Simulation summary

At the r²SCAN+U level, Nb3V5O20 (P4, #75) shows a V/N of 12.9 Å³ per atom. At the r²SCAN level, NbO2 (niobium dioxide) (I4_1/amd, #141) shows a V/N of 11.8 Å³ per atom. Experimentally, NbO2 (I41/a) has a volume of 11.68 Å³/atom (diffraction). At the r²SCAN+rVV10 level, ordered Hg0.5Cd1.5AsBr (P2/m, #10) shows a V/N of 28.5 Å³ per atom. According to PBEsol, Hf2AlC MAX phase (P6_3/mmc, #194) has a V/N of 16.3 Å³ per atom.